crystal & space group & case & measured & functional & remark & computed band gap E$_g$ [eV] \\
\hline
Cu$_2$Cd$_{0.5}$Zn$_{0.5}$GeS$_4$ & Pmn2$_1$, orthorhombic & random substitutional alloy & - & HSE06 & - & 1.74 \\
Dy$_{0.5}$Gd$_{0.5}$VO$_3$ & Pnma, orthorhombic & random substitutional alloy & - & HSE06 & One of its two starts of the spins gave no result, and may have been far lower, so its energies are only upper limits; 4f levels left out & 2.41 \\
Pb0.5Sn0.5O & P4/nmm & random alloy & - & HSE06 & - & 0.95 \\
NbVO5 & Pnma & - & - & r²SCAN & - & 2.34 \\
ordered Hf$_{0.8}$Zr$_{0.2}$N & I4/m, tetragonal & - & - & r²SCAN & - & 0.00 \\
Mg2Mo3O8 & P63mc & - & - & r²SCAN & - & 1.05 \\
Al4 Ga2 O9 & P$\bar{3}$c1, trigonal & - & - & r²SCAN & - & 5.56 \\
Lu$_{0.125}$Ga$_{1.875}$O$_3$ & C2/m, monoclinic & random substitutional alloy & - & HSE06 & - & 4.17 \\
beta-gallium(II) sulfide & - & - & band gap 2.55 eV (derivative of transmittance and reflectance spectra) & r2SCAN+rVV10 & - & 1.90 \\
BaFe4O7 & P63/m & - & - & r2SCAN+U & - & 2.33 \\
Zr2TaS6 & C2/m & - & - & r2SCAN+rVV10 & - & 0.00 \\
Br1 Cl4 Li1 Sn2 & C2/m, monoclinic & - & - & r2SCAN+rVV10 & - & 2.95 \\
Sr0.486Ba0.514O2 & I4/mmm & random alloy & - & HSE06 & - & 4.43 \\
Gd$_{1.5}$In$_{0.5}$O$_3$ & Ia$\bar{3}$, cubic & random substitutional alloy & - & HSE06 & - & 4.35 \\
Mg$_{0.371}$Cd$_{0.629}$Te & F$\bar{4}$3m, cubic & random substitutional alloy & - & HSE06 & - & 2.17 \\
ordered Mg$_{0.5}$Zn$_{0.5}$Se & P$\bar{4}$m2, tetragonal & - & - & r2SCAN+rVV10 & - & 2.43 \\
Ge1 La1 Se4 Tl1 & Pbca, orthorhombic & - & - & r2SCAN+rVV10 & - & 1.61 \\
Ag2 Cd1 S2 Se2 Sn1 & Fmm2, orthorhombic & - & - & r2SCAN+rVV10 & - & 0.31 \\
Sc$_2$Ge$_{1.8}$Si$_{0.2}$O$_7$ & C2/m, monoclinic & random substitutional alloy & - & HSE06 & - & 6.41 \\
AgRh$_{0.267}$Ga$_{0.733}$O$_2$ & R$\bar{3}$m, rhombohedral & random substitutional alloy & - & HSE06 & - & 2.00 \\
Ag2 Bi1 Na4 P1 & Amm2, orthorhombic & - & - & r²SCAN & - & 0.90 \\
Mn$_{0.062}$Mg$_{0.938}$Te & P6$_3$mc, hexagonal & random substitutional alloy & - & HSE06 & - & 3.35 \\
MgMo$_{0.65}$W$_{0.35}$O$_4$ & P2/c, monoclinic & random substitutional alloy & - & HSE06 & - & 4.12 \\
Br8 Ge2 K1 Sc1 & P$\bar{1}$, triclinic & - & - & r2SCAN+rVV10 & - & 2.90 \\